O$_5$Sc$_2$Sr$_2$ (P4/mmm, tetragonal) by r2SCAN → ρ$_{calc}$ 4.415 g/cm^3, avg. NN distance r$_{NN}$ 2.178 angstrom, length of lattice vector a 4.071 angstrom, lattice parameter c 7.832 angstrom, average distance from the Sr site to its first coordination shell 2.843 angstrom
D019 WCo3 (P63/mmc), -1% biaxial strain in the (0001) plane by r2SCAN → length of lattice vector a 5.002 angstrom, lattice parameter c 4.133 angstrom, ρ$_{calc}$ 13.37 g/cm^3, avg. NN distance r$_{NN}$ 2.457 angstrom, minimum first-shell coordination distance d$_{min}$ of W 2.501 angstrom, longest W–X distance (X = first-shell neighbor) 2.540 angstrom; vs measured: unstrained WCo3 (Ni3Sn type (D0_19), P63/mmc): a = 5.13, c = 4.13 Å (X-ray diffraction)
Ba5Sb2OTe (P4/mmm) by DD-RSH-CAM+SOC → calculated energy band gap 1.0 eV
Fe$_2$RhV (I4/mmm, tetragonal) by vdW-DF-cx+SOC (remark: doubtful) → magnetic moment per atom 0.5 μB per atom
Li$_3$Pb (Fm-3m, cubic), under an applied pressure of 3 GPa by r2SCAN → atomic volume 17 A^3/atom; vs measured: Li3Pb (Fm-3m) at ambient pressure: volume 18.69 Å³/atom (diffraction)
Zr2TiS3Se3 (R3) by HSE06 → calculated minimum direct band gap 1.505 eV
Mo$_2$Ta$_3$ (I4/mmm, tetragonal) by HSEsol → atomic volume 16 A^3/atom
NbO$_8$Si$_2$Y (I-4m2, tetragonal) by PET-OMat-S (machine-learned potential) → elastic stiffness c44 85.36 GPa, Poisson's ratio (Voigt–Reuss–Hill average) 0.302, speed of sound (longitudinal, polycrystalline) 8.341 km/s, isotropic aggregate V$_S$ 4.439 km/s, θ$_D$^el 656.1 K
PdPtSe$_3$Te$_3$Ti (R3, rhombohedral) by vdW-DF-cx (remark: doubtful: it includes the strain energy of another functional's geometry) → formation energy from the elements -0.4 eV/atom
Ba$_2$CaLaSb$_2$ (P-4m2, tetragonal) by r2SCAN → calculated energy band gap 0.0 eV
AlCuNiTi (P6$_3$mc, hexagonal) by PBEsol → atomic volume 13 A^3/atom
vacancy-ordered double perovskite caesium hafnium chloride by r2SCAN → atomic volume 32 A^3/atom
CdSeTe$_4$Zn$_4$ (R3m, rhombohedral) by HSE06 → length of lattice vector a 4.338 angstrom, lattice parameter c 53.39 angstrom, ρ$_{calc}$ 5.514 g/cm^3, avg. NN distance r$_{NN}$ 2.624 angstrom, minimum first-shell coordination distance d$_{min}$ of Se 2.471 angstrom, longest Se–X distance (X = first-shell neighbor) 2.597 angstrom
CsCuMgSe$_2$ (Cmme, orthorhombic) by r2SCAN → electron band mass 0.40 m0
AsSb$_3$Sc$_4$ (Cmmm, orthorhombic) by r2SCAN → formation energy from the elements -1.2 eV/atom
GaGe$_2$In$_2$ScSe$_6$ (C2, monoclinic) by HSE06 (remark: doubtful) → calculated minimum direct band gap 0.980 eV
MoS$_3$TaTe (P3m1, trigonal), (0001)-plane biaxial strain: +2% by rVV10 (remark: doubtful: two programs disagree under rVV10) → magnetic moment per atom 0.1 μB per atom
Ba$_2$Rh$_2$Zn (R-3m, rhombohedral) by r2SCAN → lowest zone-center optical phonon frequency (negative if imaginary) 26.96 cm^-1
Nb$_2$Se$_6$Sn (P-3m1, trigonal) by r2SCAN+D3(BJ) → atomic volume 23 A^3/atom
N$_2$OS$_3$ (Cc, monoclinic), under an applied pressure of 2 GPa by rVV10 → atomic volume 17 A^3/atom
Heusler TiPd2Sn (Fm-3m) by OFR2 → atomic volume 16 A^3/atom
Br$_2$CdCl$_2$K$_2$ (I4/mmm, tetragonal) by PBE0 → calculated minimum direct band gap 4.954 eV, VRH shear modulus G 8.24 GPa, Young's modulus (Voigt–Reuss–Hill average) 21.67 GPa, elastic stiffness c11 38.07 GPa, elastic stiffness c12 9.13 GPa, elastic stiffness c13 12.05 GPa
CN$_2$Ti$_3$ (P-3m1, trigonal) by PET-OMAD-S (machine-learned potential) → elastic stiffness c44 199.0 GPa, Poisson's ratio (Voigt–Reuss–Hill average) 0.228, speed of sound (longitudinal, polycrystalline) 9.633 km/s, isotropic aggregate V$_S$ 5.719 km/s, θ$_D$^el 891.3 K
Hf$_2$O$_8$TiZr (Imm2, orthorhombic) by MACE-MPA-0 (machine-learned potential) → atomic volume 12 A^3/atom